Relaxed structures from a DFT study of Cd on Sb's site in Sb2S3 (Pnma)

They can include metastable forms and reference structures, such as a clean host or a free molecule. Learned potentials proposed many of the starting structures, and made any amorphous part.

A periodic cell (CdS36Sb23, charge -1), relaxed in r2SCAN+rVV10 with forces of up to 0.12 eV/Å left:
60
Lattice="0 0 -11.2231 0 -11.4668 0 -11.522 0 0" pbc="T T T"
Sb -9.645 -6.936 -10.618
Sb -1.873 -6.931 -10.606
Sb -5.754 -6.895 -10.376
S -9.639 -1.419 -10.157
S -1.945 -1.438 -10.151
S -5.79 -1.466 -10.148
S -9.658 -9.184 -9.555
S -1.855 -9.181 -9.558
S -5.761 -9.156 -9.422
Sb -7.721 -2.554 -8.902
Sb -3.856 -2.566 -8.893
Sb -0.021 -2.556 -8.907
S -11.518 -6.242 -8.792
S -7.672 -6.227 -8.707
S -3.833 -6.244 -8.706
S -7.696 -0.538 -7.377
S -3.855 -0.543 -7.377
S -0.013 -0.535 -7.371
Sb -3.82 -8.256 -7.204
Sb -11.504 -8.218 -7.239
Sb -7.676 -8.238 -7.22
S -9.607 -3.449 -6.597
S -5.769 -3.442 -6.612
S -1.922 -3.449 -6.601
S -9.598 -7.153 -5.927
S -5.738 -7.214 -5.901
S -1.889 -7.161 -5.928
Sb -9.616 -1.173 -5.624
Sb -5.778 -1.173 -5.621
Sb -1.935 -1.175 -5.625
Sb -11.515 -4.565 -4.833
Sb -7.678 -4.557 -4.849
Sb -3.834 -4.559 -4.848
S -7.699 -10.062 -4.564
S -3.846 -10.073 -4.559
S -0.013 -10.078 -4.524
S -7.685 -2.287 -3.871
S -3.85 -2.287 -3.875
S -0.005 -2.286 -3.863
Sb -5.776 -9 -3.285
Sb -9.616 -9.009 -3.227
Sb -1.932 -9.018 -3.234
S -9.587 -5.181 -3.092
S -5.756 -5.204 -3.097
S -1.926 -5.178 -3.095
S -9.599 -11.012 -1.709
S -5.761 -10.992 -1.748
S -1.926 -11.016 -1.702
Sb -5.748 -3.183 -1.576
Sb -9.572 -3.147 -1.58
Sb -1.921 -3.147 -1.578
S -11.513 -7.724 -1.15
S -7.681 -8.059 -1.028
S -3.842 -8.059 -1.019
S -7.663 -4.282 -0.319
S -3.823 -4.285 -0.32
S -11.504 -4.205 -0.3
Cd 0 -10.113 -0.11
Sb -7.732 -10.31 -0.012
Sb -3.794 -10.311 -0.008

A periodic cell (CdS36Sb23, charge +1), relaxed in r2SCAN+rVV10:
60
Lattice="0 0 -11.2231 0 -11.4668 0 -11.522 0 0" pbc="T T T"
Sb -3.578 -10.064 -11.001
Cd -10.936 -10.855 -10.845
Sb -5.778 -6.891 -10.513
Sb -1.952 -6.789 -10.404
Sb -9.602 -7.017 -10.35
S -9.76 -1.597 -10.223
S -5.833 -1.469 -10.189
S -1.938 -1.445 -10.228
S -5.667 -9.135 -9.427
S -9.632 -9.255 -9.334
S -1.936 -9.031 -9.304
Sb -0.119 -2.639 -8.883
Sb -3.887 -2.518 -8.938
Sb -7.68 -2.565 -8.827
S -7.776 -6.299 -8.734
S -3.847 -6.15 -8.664
S -11.475 -6.261 -8.628
S -0.07 -0.579 -7.427
S -7.785 -0.507 -7.419
S -3.894 -0.5 -7.427
Sb -3.902 -8.276 -7.336
Sb -11.392 -8.341 -7.232
Sb -7.645 -8.325 -7.075
S -9.666 -3.441 -6.65
S -5.851 -3.394 -6.733
S -1.993 -3.449 -6.654
S -5.778 -7.118 -5.952
S -9.568 -7.231 -5.875
S -1.883 -7.199 -5.931
Sb -5.859 -1.156 -5.665
Sb -2.026 -1.184 -5.667
Sb -9.698 -1.187 -5.646
Sb -7.731 -4.567 -4.883
Sb -3.899 -4.552 -4.873
Sb -0.048 -4.548 -4.911
S -3.825 -10.089 -4.611
S -7.66 -9.965 -4.591
S -0.042 -10.066 -4.521
S -7.738 -2.292 -3.911
S -3.938 -2.269 -3.941
S -0.056 -2.295 -3.908
Sb -1.948 -8.63 -3.773
Sb -5.714 -8.942 -3.347
Sb -9.644 -8.993 -3.184
S -9.643 -5.238 -3.169
S -2.01 -5.187 -3.169
S -5.805 -5.196 -3.136
S -9.392 -11.076 -1.827
S -5.609 -10.947 -1.823
Sb -9.645 -3.241 -1.622
Sb -5.825 -3.193 -1.584
Sb -1.949 -3.211 -1.567
S -1.245 -10.094 -1.2
S -0.311 -8.235 -1.168
S -7.617 -8.061 -0.984
S -3.818 -7.881 -0.886
S -0.05 -4.397 -0.395
S -7.722 -4.328 -0.353
S -3.87 -4.303 -0.332
Sb -7.477 -10.415 -0.237

A periodic cell (CdS36Sb23, atomic moments summing to 0.5 μB), relaxed in r2SCAN+rVV10:
60
Lattice="0 0 -11.2231 0 -11.4668 0 -11.522 0 0" pbc="T T T"
Sb -3.547 -10.117 -10.979
Cd -11.025 -10.863 -10.84
Sb -5.813 -6.944 -10.543
Sb -1.935 -6.846 -10.421
Sb -9.66 -7.054 -10.301
S -9.753 -1.575 -10.217
S -5.799 -1.495 -10.172
S -1.898 -1.439 -10.201
S -9.645 -9.302 -9.334
S -5.673 -9.123 -9.349
S -1.924 -9.087 -9.312
Sb -0.07 -2.656 -8.879
Sb -3.87 -2.54 -8.921
Sb -7.643 -2.565 -8.778
S -7.824 -6.306 -8.744
S -3.81 -6.146 -8.677
S -11.506 -6.32 -8.608
Sb -3.925 -8.26 -7.392
S -0.045 -0.58 -7.422
S -7.763 -0.478 -7.44
S -3.864 -0.502 -7.446
Sb -11.388 -8.405 -7.077
Sb -7.672 -8.332 -7.09
S -5.839 -3.378 -6.787
S -9.634 -3.424 -6.642
S -1.962 -3.437 -6.629
S -5.797 -7.143 -5.97
S -9.568 -7.19 -5.854
S -1.885 -7.17 -5.927
Sb -5.841 -1.155 -5.678
Sb -2.006 -1.163 -5.656
Sb -9.705 -1.109 -5.641
Sb -7.716 -4.555 -4.862
Sb -0.003 -4.499 -4.936
Sb -3.837 -4.61 -4.796
S -7.698 -10.004 -4.652
S -11.45 -10.077 -4.633
S -3.878 -10.124 -4.613
S -3.927 -2.279 -3.954
S -7.681 -2.28 -3.911
S -0.028 -2.246 -3.92
Sb -2.26 -8.412 -3.779
Sb -5.748 -8.984 -3.413
Sb -9.698 -9.03 -3.3
S -9.611 -5.19 -3.163
S -5.768 -5.209 -3.099
S -1.958 -5.118 -3.128
S -9.42 -11.069 -1.821
S -5.663 -10.967 -1.847
Sb -9.606 -3.196 -1.591
Sb -5.794 -3.177 -1.586
Sb -1.927 -3.112 -1.536
S -1.307 -10.168 -1.265
S -0.379 -8.296 -1.199
S -7.595 -8.069 -0.947
S -3.85 -7.936 -0.854
S -7.695 -4.314 -0.351
S -0.038 -4.344 -0.411
Sb -7.523 -10.443 -0.26
S -3.816 -4.26 -0.337

A periodic cell (CdS36Sb23, charge -1), relaxed in r2SCAN+rVV10:
60
Lattice="0 0 -11.2231 0 -11.4668 0 -11.522 0 0" pbc="T T T"
Sb -5.754 -6.963 -10.505
Sb -1.863 -6.952 -10.423
Sb -9.644 -6.948 -10.43
S -9.626 -1.451 -10.178
S -5.784 -1.451 -10.157
S -1.945 -1.45 -10.174
S -5.763 -9.243 -9.577
S -9.608 -9.235 -9.527
S -1.915 -9.235 -9.507
Sb -7.698 -2.564 -8.902
Sb -3.865 -2.564 -8.907
Sb -0.018 -2.556 -8.921
S -11.52 -6.349 -8.741
S -7.67 -6.291 -8.742
S -3.859 -6.282 -8.749
S -7.708 -0.534 -7.399
S -3.842 -0.538 -7.395
S -0.01 -0.53 -7.41
Sb -7.661 -8.259 -7.119
Sb -3.851 -8.254 -7.128
Cd -0.009 -7.995 -6.739
S -5.77 -3.427 -6.65
S -9.611 -3.443 -6.605
S -1.917 -3.442 -6.6
S -5.752 -7.163 -5.916
S -9.33 -7.098 -5.765
S -2.191 -7.08 -5.767
Sb -9.605 -1.154 -5.657
Sb -1.95 -1.153 -5.655
Sb -5.779 -1.189 -5.618
S -0.007 -9.892 -4.785
Sb -11.513 -4.526 -4.842
Sb -7.683 -4.546 -4.846
Sb -3.827 -4.544 -4.845
S -7.694 -10.064 -4.579
S -3.857 -10.072 -4.588
S -7.676 -2.25 -3.875
S -0.004 -2.273 -3.86
S -3.857 -2.246 -3.878
Sb -9.575 -8.914 -3.34
Sb -1.973 -8.93 -3.344
Sb -5.772 -8.991 -3.243
S -9.587 -5.165 -3.096
S -5.757 -5.217 -3.083
S -1.926 -5.163 -3.1
S -9.651 -10.978 -1.854
S -1.883 -10.984 -1.852
S -5.763 -11.02 -1.801
Sb -5.747 -3.195 -1.582
Sb -9.574 -3.145 -1.569
Sb -1.915 -3.144 -1.571
S -7.686 -8.084 -1.094
S -3.842 -8.08 -1.088
S -0.007 -8.038 -1.033
S -11.503 -4.261 -0.344
S -7.663 -4.285 -0.313
S -3.817 -4.282 -0.314
Sb -0.004 -10.308 -0.062
Sb -7.729 -10.317 -0.043
Sb -3.809 -10.314 -0.036

A periodic cell (CdS36Sb23, charge +1), relaxed in r2SCAN+rVV10 with forces of up to 0.17 eV/Å left:
60
Lattice="0 0 -11.2231 0 -11.4668 0 -11.522 0 0" pbc="T T T"
Sb -3.881 -10.276 -11.188
Sb -1.992 -6.847 -10.613
Sb -5.92 -6.848 -10.442
Sb -9.673 -7.014 -10.224
S -9.614 -1.447 -10.177
S -5.798 -1.421 -10.18
S -1.947 -1.401 -10.19
S -1.997 -9.136 -9.598
S -5.649 -9.143 -9.46
S -9.824 -9.21 -9.177
Sb -7.699 -2.544 -8.898
Sb -3.86 -2.478 -8.895
Sb -0.031 -2.499 -8.911
S -3.901 -6.179 -8.823
S -7.641 -6.272 -8.639
S -0.499 -6.088 -8.527
Sb -3.749 -8.263 -7.537
S -7.696 -0.541 -7.369
S -3.863 -0.472 -7.364
S -0.016 -0.477 -7.352
Sb -7.536 -8.332 -7.021
Cd -11.097 -8.967 -6.9
S -1.284 -7.058 -6.887
S -9.61 -3.451 -6.632
S -5.752 -3.434 -6.616
S -1.916 -3.373 -6.63
S -5.584 -7.216 -5.934
S -9.366 -7.239 -5.832
Sb -9.612 -1.205 -5.591
Sb -5.803 -1.174 -5.624
Sb -1.951 -1.146 -5.594
Sb -7.711 -4.575 -4.874
Sb -3.868 -4.544 -4.874
Sb -0.006 -4.547 -4.872
S -7.669 -10.086 -4.607
S -11.455 -10.038 -4.564
S -3.853 -9.952 -4.466
S -7.704 -2.3 -3.863
S -3.84 -2.295 -3.861
S -0.011 -2.29 -3.869
Sb -9.559 -8.86 -3.428
Sb -5.793 -8.842 -3.389
Sb -1.994 -8.882 -3.068
S -1.91 -5.253 -3.125
S -9.61 -5.216 -3.12
S -5.746 -5.19 -3.129
S -1.875 -10.973 -1.775
S -9.601 -10.949 -1.782
S -5.902 -10.867 -1.755
Sb -9.597 -3.227 -1.563
Sb -5.763 -3.186 -1.581
Sb -1.902 -3.25 -1.576
S -3.857 -8.085 -1.174
S -11.502 -8.038 -0.972
S -7.898 -7.972 -0.74
S -11.512 -4.33 -0.265
S -7.657 -4.321 -0.312
S -3.835 -4.288 -0.317
Sb -7.75 -10.386 -0.101
Sb -0.017 -10.323 -0.017

A periodic cell (CdS36Sb23, charge -1), relaxed in r2SCAN+rVV10:
60
Lattice="0 0 -11.2231 0 -11.4668 0 -11.522 0 0" pbc="T T T"
Sb -5.738 -6.956 -10.49
Sb -9.636 -6.922 -10.401
Sb -1.843 -6.934 -10.396
S -9.617 -1.455 -10.169
S -5.771 -1.455 -10.152
S -1.939 -1.46 -10.17
S -5.758 -9.238 -9.568
S -9.61 -9.21 -9.493
S -1.891 -9.208 -9.452
Sb -7.688 -2.57 -8.903
Sb -3.854 -2.573 -8.906
Sb -0.009 -2.57 -8.923
S -11.507 -6.306 -8.716
S -7.655 -6.277 -8.716
S -3.863 -6.275 -8.725
S -3.833 -0.552 -7.384
S -0.004 -0.551 -7.397
S -7.693 -0.547 -7.387
Sb -7.65 -8.254 -7.11
Sb -3.855 -8.254 -7.115
Cd -0.005 -8.106 -6.842
S -9.599 -3.462 -6.607
S -1.909 -3.466 -6.6
S -5.76 -3.446 -6.636
S -5.749 -7.158 -5.879
S -9.365 -7.138 -5.783
S -2.15 -7.12 -5.784
Sb -9.597 -1.182 -5.645
Sb -5.765 -1.202 -5.619
Sb -1.938 -1.184 -5.643
Sb -3.806 -4.569 -4.85
S -0.005 -9.925 -4.781
Sb -11.501 -4.561 -4.844
Sb -7.67 -4.571 -4.843
S -3.856 -10.075 -4.565
S -7.683 -10.074 -4.546
S -11.515 -2.3 -3.863
S -7.667 -2.278 -3.871
S -3.845 -2.277 -3.869
Sb -1.955 -8.929 -3.362
Sb -9.579 -8.915 -3.347
Sb -5.768 -8.984 -3.224
S -9.582 -5.182 -3.09
S -5.747 -5.222 -3.08
S -1.911 -5.184 -3.094
S -9.653 -10.965 -1.828
S -5.749 -11.018 -1.771
S -1.881 -10.974 -1.832
Sb -9.564 -3.155 -1.571
Sb -5.74 -3.201 -1.584
Sb -1.905 -3.158 -1.573
S -7.688 -8.077 -1.08
S -3.828 -8.069 -1.061
S -0.002 -8.018 -1.001
S -11.492 -4.266 -0.337
S -7.655 -4.288 -0.308
S -3.811 -4.289 -0.313
Sb -7.719 -10.303 -0.024
Sb -3.819 -10.311 -0.031
Sb -0.011 -10.292 -0.047

A periodic cell (CdS36Sb23, charge -1), relaxed in r2SCAN+rVV10:
60
Lattice="0 0 -11.2231 0 -11.4668 0 -11.522 0 0" pbc="T T T"
Sb -3.813 -10.293 -11.21
Sb -5.784 -6.96 -10.488
Sb -9.668 -6.901 -10.377
Sb -1.892 -6.893 -10.398
S -9.618 -1.468 -10.179
S -5.786 -1.471 -10.164
S -1.949 -1.462 -10.178
S -5.76 -9.225 -9.527
S -9.699 -9.155 -9.382
S -1.892 -9.173 -9.433
Sb -7.7 -2.588 -8.912
Sb -3.858 -2.58 -8.918
Sb -0.017 -2.576 -8.933
S -0.042 -6.193 -8.754
S -7.673 -6.272 -8.689
S -3.86 -6.272 -8.702
S -7.696 -0.563 -7.399
S -3.843 -0.559 -7.396
S -0.01 -0.548 -7.406
Sb -7.651 -8.276 -7.118
Sb -3.851 -8.267 -7.12
Cd -11.498 -8.132 -7.014
S -9.607 -3.475 -6.623
S -5.763 -3.465 -6.645
S -1.912 -3.473 -6.621
S -5.748 -7.175 -5.865
S -9.415 -7.209 -5.801
S -2.078 -7.217 -5.804
Sb -9.604 -1.195 -5.656
Sb -1.933 -1.197 -5.656
Sb -5.769 -1.212 -5.639
Sb -11.502 -4.585 -4.861
Sb -7.669 -4.589 -4.864
Sb -3.815 -4.589 -4.863
S -0.011 -9.984 -4.704
S -7.692 -10.102 -4.544
S -3.886 -10.104 -4.522
S -11.521 -2.315 -3.883
S -7.678 -2.301 -3.894
S -3.846 -2.3 -3.894
Sb -9.607 -8.949 -3.352
Sb -1.954 -8.949 -3.347
Sb -5.788 -8.991 -3.225
S -9.587 -5.195 -3.106
S -5.75 -5.226 -3.096
S -1.915 -5.197 -3.106
S -9.635 -10.968 -1.781
S -1.896 -10.97 -1.779
S -5.792 -11.011 -1.719
Sb -9.569 -3.163 -1.593
Sb -5.745 -3.207 -1.586
Sb -1.913 -3.162 -1.598
S -7.704 -8.063 -1.011
S -3.865 -8.07 -1.047
S -0.005 -8.016 -0.994
S -11.502 -4.257 -0.357
S -7.66 -4.305 -0.328
S -3.815 -4.296 -0.326
Sb -7.709 -10.312 -0.013
Sb -0.014 -10.27 -0.001

A periodic cell (CdS72Sb47, charge +1), relaxed in r2SCAN+rVV10:
120
Lattice="0 11.4668 -11.2231 0 -11.4668 -11.2231 -11.522 0 -11.2231" pbc="T T T"
S -11.507 -0.48 -29.81
Cd -11.139 2.472 -29.421
Sb -9.564 -1.181 -28.029
Sb -11.511 -4.53 -27.3
S -11.438 1.45 -27.052
S -7.595 1.401 -27.041
S -11.498 -2.259 -26.311
S -7.673 -2.309 -26.317
Sb -9.522 2.631 -25.955
S -9.606 -5.224 -25.557
S -9.571 6.244 -25.551
S -9.57 0.514 -24.303
S -5.754 0.46 -24.251
Sb -9.586 -3.242 -23.982
Sb -5.742 -3.235 -24.017
S -7.649 3.394 -23.458
S -11.465 -7.981 -23.299
S -11.498 7.186 -22.752
S -7.655 7.199 -22.769
S -11.519 -4.327 -22.712
S -7.66 -4.342 -22.745
Sb -7.757 1.063 -22.617
Sb -11.502 -10.298 -22.463
Sb -11.519 1.139 -22.534
Sb -3.805 1.167 -22.456
Sb -5.849 4.565 -21.776
Sb -9.628 4.534 -21.728
Sb -9.554 -7.002 -21.447
S -9.577 -1.462 -21.393
S -5.742 -1.458 -21.402
S -1.911 -1.417 -21.415
S -9.585 10.04 -21.398
S -9.65 2.255 -20.788
S -2.019 2.347 -20.726
S -5.706 2.344 -20.628
S -9.73 -9.201 -20.375
Sb -11.513 8.964 -20.156
Sb -11.512 -2.534 -20.11
Sb -7.653 -2.549 -20.124
Sb -3.819 -2.499 -20.103
Sb -7.672 8.935 -20.137
S -7.738 5.196 -19.999
S -3.95 5.291 -20.013
S -3.766 -6.272 -19.918
S -7.528 -6.287 -19.817
Sb -3.866 3.164 -18.787
S -11.508 -0.507 -18.601
S -7.667 -0.523 -18.609
S -3.825 -0.468 -18.597
S -7.637 10.932 -18.593
Sb -7.744 3.173 -18.453
Sb -11.514 3.184 -18.428
Sb -7.474 -8.364 -18.197
S -1.337 4.373 -18.046
S -9.573 -3.455 -17.858
S -5.723 -3.407 -17.837
S -1.899 -3.374 -17.824
S -9.592 8.038 -17.847
S -5.745 8.007 -17.839
S -5.854 4.218 -17.223
S -9.649 4.304 -17.176
S -9.332 -7.262 -17.086
S -1.851 -7.147 -17.122
S -5.577 -7.143 -17.045
Sb -9.585 -1.192 -16.862
Sb -5.749 -1.144 -16.855
Sb -5.737 10.277 -16.855
Sb -1.896 -1.135 -16.804
Sb -11.49 -4.575 -16.098
Sb -7.66 -4.565 -16.069
Sb -3.817 -4.513 -16.058
Sb -7.683 6.893 -16.097
Sb -3.856 6.886 -16.11
S -11.506 1.433 -15.775
S -7.768 1.429 -15.839
S -3.926 1.573 -15.75
S -3.75 -10.021 -15.724
S -11.505 -2.32 -15.096
S -7.666 -2.286 -15.09
S -3.811 -2.247 -15.066
S -3.816 9.122 -15.092
Sb -5.863 2.681 -14.712
Sb -1.88 -8.894 -14.484
Sb -9.635 2.55 -14.55
Sb -5.686 -8.933 -14.435
S -5.748 6.232 -14.357
S -1.894 6.201 -14.36
S -5.725 -5.182 -14.308
S -1.897 -5.196 -14.312
Sb -2.013 2.607 -14.309
S -1.891 0.487 -13.1
S -1.858 -10.93 -12.961
S -9.611 0.561 -12.957
S -5.912 0.653 -13.004
Sb -9.587 -3.194 -12.825
Sb -1.89 -3.193 -12.773
Sb -5.754 -3.143 -12.812
Sb -1.909 8.224 -12.826
S -3.79 3.407 -12.378
S -3.884 -8.067 -12.305
S -0.021 3.405 -12.319
S -7.868 3.551 -11.95
S -3.835 -4.248 -11.531
S -3.821 7.149 -11.544
Sb -3.864 1.188 -11.253
Sb -7.622 1.162 -11.232
Sb -1.954 -6.822 -10.477
Sb -1.895 4.541 -10.528
Sb -5.761 4.617 -10.328
S -5.754 -1.415 -10.179
S -1.895 -1.425 -10.175
S -5.638 2.259 -9.561
S -1.931 2.252 -9.586
Sb -3.816 -2.509 -8.927
S -0.013 5.184 -8.763
S -0.508 -6.082 -8.434
S -3.82 -0.508 -7.376
Sb -3.745 3.204 -7.113
S -1.901 -3.431 -6.63
Sb -1.903 -1.177 -5.633

A periodic cell (CdS72Sb47, charge -1), relaxed in r2SCAN+rVV10:
120
Lattice="0 11.4668 -11.2231 0 -11.4668 -11.2231 -11.522 0 -11.2231" pbc="T T T"
S -11.518 -0.497 -29.843
Sb -9.597 -1.136 -28.091
S -7.619 1.442 -27.001
S -7.676 -2.265 -26.317
Sb -9.551 2.61 -25.855
S -9.6 -5.184 -25.545
S -9.596 6.282 -25.529
S -9.633 0.524 -24.342
S -5.725 0.505 -24.197
Sb -9.606 -3.161 -24.021
Sb -5.773 -3.182 -24.024
S -7.686 3.439 -23.53
S -11.521 -4.26 -22.77
S -7.69 -4.271 -22.752
S -7.674 7.198 -22.763
Sb -7.695 1.184 -22.518
Sb -3.821 1.189 -22.393
Sb -9.6 4.559 -21.75
Sb -5.729 4.555 -21.708
Sb -9.65 -6.873 -21.549
S -9.602 -1.417 -21.402
S -5.774 -1.43 -21.376
S -1.924 -1.446 -21.376
S -9.596 10.021 -21.376
S -9.607 2.304 -20.767
S -5.82 2.277 -20.763
S -9.621 -9.157 -20.597
S -1.899 2.308 -20.593
Sb -11.517 -2.526 -20.153
Sb -7.684 -2.532 -20.136
Sb -3.846 -2.535 -20.104
Sb -11.517 8.929 -20.11
Sb -7.666 8.932 -20.105
S -3.83 -6.245 -19.976
S -7.693 5.226 -19.976
S -7.631 -6.256 -19.909
S -11.52 -6.233 -19.876
S -3.895 5.212 -19.907
S -7.7 -0.514 -18.601
S -3.844 -0.501 -18.61
S -7.677 10.968 -18.61
Sb -11.521 3.221 -18.463
Sb -7.74 3.237 -18.432
Sb -7.585 -8.251 -18.303
Sb -3.931 3.215 -18.301
Cd 0 3.35 -18.089
S -9.608 -3.447 -17.817
S -5.759 -3.415 -17.847
S -1.921 -3.405 -17.842
S -5.763 8.05 -17.847
S -9.6 8.061 -17.843
S -1.884 -7.139 -17.173
S -9.638 4.33 -17.173
S -5.642 -7.141 -17.117
S -5.879 4.326 -17.117
S -9.345 -7.134 -17.022
S -2.175 4.335 -17.022
Sb -1.919 -1.136 -16.867
Sb -9.595 -1.165 -16.849
Sb -5.764 -1.161 -16.846
Sb -5.755 10.304 -16.846
Sb -7.714 -4.557 -16.067
Sb -3.853 -4.537 -16.062
Sb 0 -4.53 -16.058
Sb -7.667 6.928 -16.065
Sb -3.808 6.906 -16.067
S -0.003 1.603 -16.029
S -3.789 -10.025 -15.755
S -7.742 1.44 -15.755
S -3.909 1.44 -15.772
S -7.674 -2.269 -15.083
S -3.842 -2.262 -15.094
S 0.001 -2.259 -15.086
S -3.848 9.194 -15.083
Sb -1.978 2.611 -14.629
Sb -1.9 -8.953 -14.456
Sb -5.696 -8.931 -14.455
Sb -9.632 2.513 -14.458
Sb -5.837 2.532 -14.451
S -5.743 -5.204 -14.307
S -1.919 -5.184 -14.32
S -5.776 6.261 -14.308
S -1.924 6.282 -14.304
S -1.887 0.521 -13.119
S -5.801 0.498 -12.975
S -1.892 -10.929 -12.915
S -9.629 0.537 -12.915
Sb -9.595 -3.151 -12.786
Sb -5.758 -3.178 -12.804
Sb -1.924 -3.16 -12.796
Sb -1.935 8.317 -12.786
S -3.84 3.434 -12.309
S 0.001 3.471 -12.291
S -3.834 -8.042 -12.209
S -7.691 3.426 -12.207
S -0.003 -8 -12.129
S -3.833 -4.266 -11.529
S -3.847 7.197 -11.538
S 0 7.21 -11.545
Sb -0.003 1.163 -11.407
Sb -3.835 1.177 -11.299
Sb -7.709 1.19 -11.167
Sb -0.001 -10.233 -11.087
Sb -5.789 4.549 -10.484
Sb -1.917 4.558 -10.526
Sb -1.868 -6.875 -10.322
S -5.746 -1.431 -10.155
S -1.917 -1.419 -10.178
S -5.7 2.272 -9.538
S -1.915 2.303 -9.545
Sb -3.831 -2.532 -8.914
S -0.001 5.22 -8.778
S -3.823 -0.515 -7.378
S -0.001 -0.523 -7.379
Sb -3.78 3.233 -7.207
S -1.913 -3.448 -6.596
Sb -1.925 -1.167 -5.626
Sb -0.001 -4.549 -4.847
S -0.004 1.423 -4.538
S -0.001 -2.296 -3.861

A periodic cell (CdS36Sb23, charge +1), relaxed in r2SCAN+rVV10:
60
Lattice="0 0 -11.2231 0 -11.4668 0 -11.522 0 0" pbc="T T T"
Sb -3.833 -10.325 -11.16
Sb -1.756 -7.123 -10.683
Sb -9.142 -6.637 -10.698
Sb -5.493 -6.875 -10.431
S -5.852 -1.43 -10.158
S -1.98 -1.431 -10.179
S -9.676 -1.414 -10.134
S -1.926 -9.368 -9.652
S -5.679 -9.2 -9.59
S -9.999 -8.682 -9.318
Sb -7.743 -2.536 -8.852
Sb -3.93 -2.531 -8.903
Sb -0.061 -2.526 -8.922
S -11.25 -7.096 -8.793
S -7.515 -6.234 -8.778
S -3.691 -6.295 -8.743
S -7.742 -0.518 -7.353
S -3.874 -0.523 -7.38
S -0.066 -0.521 -7.365
Sb -7.692 -8.294 -7.16
Sb -3.803 -8.268 -7.159
S -1.984 -3.452 -6.555
S -9.645 -3.446 -6.581
S -5.794 -3.427 -6.639
Cd -0.047 -8.002 -6.395
S -5.739 -7.204 -5.97
S -9.278 -7.06 -5.775
S -2.249 -7.048 -5.712
Sb -1.967 -1.163 -5.667
Sb -9.634 -1.181 -5.602
Sb -5.817 -1.194 -5.604
Sb -7.74 -4.53 -4.847
Sb -3.86 -4.543 -4.811
Sb -0.049 -4.523 -4.803
S -7.666 -10.023 -4.682
S -11.504 -9.949 -4.694
S -3.884 -10.117 -4.508
S -3.938 -2.284 -3.763
S -0.041 -2.272 -3.826
S -7.712 -2.25 -3.848
Sb -5.76 -8.892 -3.457
Sb -9.55 -8.886 -3.4
Sb -1.959 -8.939 -3.253
S -5.81 -5.262 -3.072
S -9.632 -5.168 -3.078
S -1.948 -5.183 -3.068
S -1.856 -11.051 -1.86
S -9.558 -10.97 -1.938
S -5.906 -10.92 -1.822
Sb -5.734 -3.234 -1.647
Sb -9.643 -3.166 -1.533
Sb -1.936 -3.155 -1.55
S -11.498 -8.094 -1.143
S -3.768 -8.083 -1.078
S -7.646 -7.93 -1.086
S -7.743 -4.306 -0.263
S -3.839 -4.28 -0.303
S -0.028 -4.285 -0.285
Sb -0.042 -10.388 -0.182
Sb -7.681 -10.275 -0.232

A periodic cell (CdS36Sb23, charge +1), relaxed in HSE06:
60
Lattice="0 0 -11.2231 0 -11.4668 0 -11.522 0 0" pbc="T T T"
Sb -3.87 -10.239 -11.17
Sb -1.973 -6.842 -10.568
Sb -5.897 -6.856 -10.43
Sb -9.641 -7.053 -10.249
S -9.61 -1.449 -10.161
S -5.794 -1.429 -10.165
S -1.945 -1.402 -10.172
S -2.011 -9.128 -9.616
S -5.633 -9.132 -9.477
S -9.82 -9.206 -9.171
Sb -7.697 -2.517 -8.896
Sb -3.858 -2.459 -8.892
Sb -0.032 -2.464 -8.899
S -3.905 -6.199 -8.832
S -7.62 -6.31 -8.659
S -0.537 -6.106 -8.531
Sb -3.776 -8.26 -7.533
S -7.686 -0.56 -7.348
S -3.86 -0.494 -7.346
S -0.01 -0.495 -7.326
Sb -7.529 -8.328 -7.032
Cd -11.101 -8.953 -6.917
S -1.331 -7.091 -6.889
S -9.607 -3.437 -6.614
S -5.747 -3.428 -6.606
S -1.916 -3.37 -6.613
S -5.587 -7.224 -5.952
S -9.356 -7.255 -5.851
Sb -9.604 -1.218 -5.58
Sb -5.797 -1.19 -5.633
Sb -1.949 -1.168 -5.591
Sb -7.707 -4.562 -4.878
Sb -3.876 -4.521 -4.873
Sb -0.006 -4.536 -4.874
S -7.662 -10.083 -4.597
S -11.451 -10.017 -4.573
S -3.861 -9.946 -4.434
S -7.699 -2.314 -3.885
S -3.835 -2.302 -3.869
S -0.007 -2.303 -3.883
Sb -9.56 -8.86 -3.475
Sb -5.802 -8.873 -3.367
S -9.607 -5.198 -3.143
S -5.748 -5.177 -3.147
S -1.908 -5.229 -3.145
Sb -2.02 -8.891 -3.044
S -1.852 -10.953 -1.759
S -9.61 -10.909 -1.782
S -5.933 -10.835 -1.73
Sb -9.594 -3.255 -1.567
Sb -1.902 -3.266 -1.593
Sb -5.757 -3.213 -1.591
S -3.85 -8.101 -1.177
S -11.495 -8.033 -0.946
S -7.914 -7.977 -0.715
S -11.514 -4.315 -0.289
S -7.654 -4.318 -0.325
S -3.836 -4.278 -0.333
Sb -7.783 -10.384 -0.112
Sb -0.017 -10.304 -0.041
